At the MACE-MPA-0 (machine-learned potential) level, Sr2TiSnO6 in P4/mmm shows a cell volume per atom of 13.0 A^3/atom.
At the r²SCAN level, a (100)-oriented surface of SnSi2Ge3 in I-4m2, No. 119 (H-capped slab of thickness 8.1 Å) shows a conduction band minimum below the vacuum level of 3.40 eV.
At the PET-OMAD-S+D3(BJ) (machine-learned potential) level, K2AgAs in Cmcm shows a Hill-averaged shear modulus G_H of 16.02 GPa, an E_Hill of 39.91 GPa, a polycrystalline Poisson's ratio ν (Hill average) of 0.246, a longitudinal sound speed in the polycrystalline material of 3.419 km/s, an isotropic aggregate V_S of 1.984 km/s and a Debye characteristic temperature from elastic data of 219.5 K.
According to PBE, Sc2AlGaO6 in R3 has a calculated band gap E_g of 4.49 eV.
According to PBEsol, a neutral Ti vacancy in HfTi2Si3C6 in P31m (36-atom cell) (remark: doubtful: the moment doesn't fit the electron count, so bands are partly filled on this k-mesh) has a total spin magnetic moment of the cell of 1.882 μB and a maximum local spin moment of 0.339 μB.
According to HSE06, a sheet of BiSb3Te6 in Cm, No. 8 (1L nanosheet) has a calculated minimum direct energy gap of 1.272 eV. As measured, bulk BiSb3Te6 (alloy, R-3m) has a band gap of 0.17 eV (FTIR absorption edge).
According to PET-OMAD-S (machine-learned potential), TaW3Ag in Cm, No. 8 (remark: without LO-TO splitting) has a highest-frequency Γ mode without LO–TO splitting of 190 cm^-1.
According to PBEsol, ordered Mg0.25Cd0.25Zn0.5O in Amm2, No. 38 has a cell volume per atom of 13.4 A^3/atom.
At the PBE level, a (001)-oriented surface of TaGeSi in C2, No. 5 (6.7 Å thin film) (remark: doubtful: it includes the strain energy of another functional's geometry) shows a surface energy γ of 1.98 J/m^2.
At the PBEsol level, a zinc dopant on a cobalt site (Zn_Co) in layered LiCoO2 (sublattice concentration 1/7) shows a cell parameter a of 2.834 Å, a c-axis length of 13.90 Å, a doped-site bond distance d_avg, averaged over the 6 nearest neighbours of 2.058 Å and a relative change in volume per atom of 2.144 %.
According to r2SCAN+rVV10, neutral interstitial carbon (C_i) in trigonal Te (supercell of 27 atoms) has a calculated energy gap between occupied and unoccupied states of 0.000 eV.
At the PBE level, BaCu2B2O6 in I4/mcm, No. 140 (remark: not the ground state) shows an E_f of -1.92 eV per atom.
At the PBEsol level, the (110) surface of Ti2PdZn in P4/mmm (6.8 Å film) shows a vacuum work function of 4.38 eV.
According to MACE-MPA-0+D3(BJ) (machine-learned potential), a (100)-oriented surface of ordered In0.5Ga0.5Sb in Pmn21, No. 31 (4.4 Å thin film) has a surface energy γ of 0.52 J/m^2.
At the SevenNet-0 (machine-learned potential) level, Ba2PtAuAs2 in P-6m2, No. 187 shows a lowest zone-center optical phonon frequency (negative if imaginary) of 38.30 cm^-1.
At the HSE06+D3(BJ) level, β-CuCl shows a calculated band gap E_g of 2.38 eV. In experiments on CuCl (sphalerite, F-43m), the band gap is 3.4 eV (4.2 K, direct).
According to PBEsol, ordered Sn0.3Ge0.3Si0.4 in Cm, No. 8 has a cell parameter a of 7.156 Å, a cell length b of 4.132 Å and a c-axis length of 17.04 Å.
According to HSE06@PBE, a (100)-oriented surface of ordered Hf0.5Zr0.5O2 in Cmmm, No. 65 (13.7 Å thin film) has a conduction band minimum below the vacuum level of 2.96 eV.
At the SevenNet-0 (machine-learned potential) level, Nb2O5 in Pmmn, No. 59 shows an E_f of -2.57 eV per atom. As measured, Nb2O5 (phase not stated) has a formation enthalpy of -1903.3 kJ/mol.
At the GFN1-xTB (tight binding) level, ordered GaP0.875Sb0.125 in Cm, No. 8 shows a cell volume per atom of 23.2 A^3/atom.
At the PBEsol level, a (11-20)-oriented surface of ordered AgCl0.5Br0.5 in R-3m, No. 166 (5.9 Å thin film) shows an ionisation energy of 5.45 eV.
At the PBEsol level, BaSeS3 in P21/m (remark: doubtful) shows an average electronic part of the relative permittivity of 7.081 and a static refractive index n(0) averaged over directions of 2.661.
According to PBEsol, TiPdPt2Si3Ge in Pm, No. 6 has a crystallographic density D_x of 9.483 g/cm³, a mean nearest-neighbor separation of 2.454 Å, a cell parameter a of 5.580 Å, a cell length b of 3.557 Å, a c-axis length of 6.188 Å and a conventional-cell β of 90.55 degrees.
According to HSE06@PBE, a (010)-oriented surface of orthorhombic ZnCl2 (11.7 Å thin film) has an ionisation energy of 8.65 eV.